DFT results

Compound  Space group  experiment  Method  Result
NbMn$_{2}$ Laves phase  -  -  RPBE  volume 13.6 Å³ per atom
UO2  Fm-3m  bulk modulus 207 GPa (fluorite, high-pressure X-ray diffraction)  AM05  bulk modulus 218 GPa
o-Fe$_{7}$C$_{3}$  Pnma  -  DFT (PBEsol)  isotropic shear modulus 107 GPa; isotropic Young's modulus 283 GPa; isotropic Poisson's ratio 0.324; elastic constant C11 387 GPa; elastic constant C12 183 GPa; elastic constant C13 194 GPa
orthorhombic perovskite SrHfO$_{3}$  Pnma  SrHfO3 (Pnma): band gap 6.1 eV (film, spectroscopic ellipsometry)  HSE06 hybrid DFT  calculated least direct gap 5.85 eV